Simulation summary

Ba3Tb2P4S16 (Pbcn)
functional: optB88-vdW
V/N: 25 Å3/atom
experimental value: volume 24.74 Å³/atom (293 K, diffraction)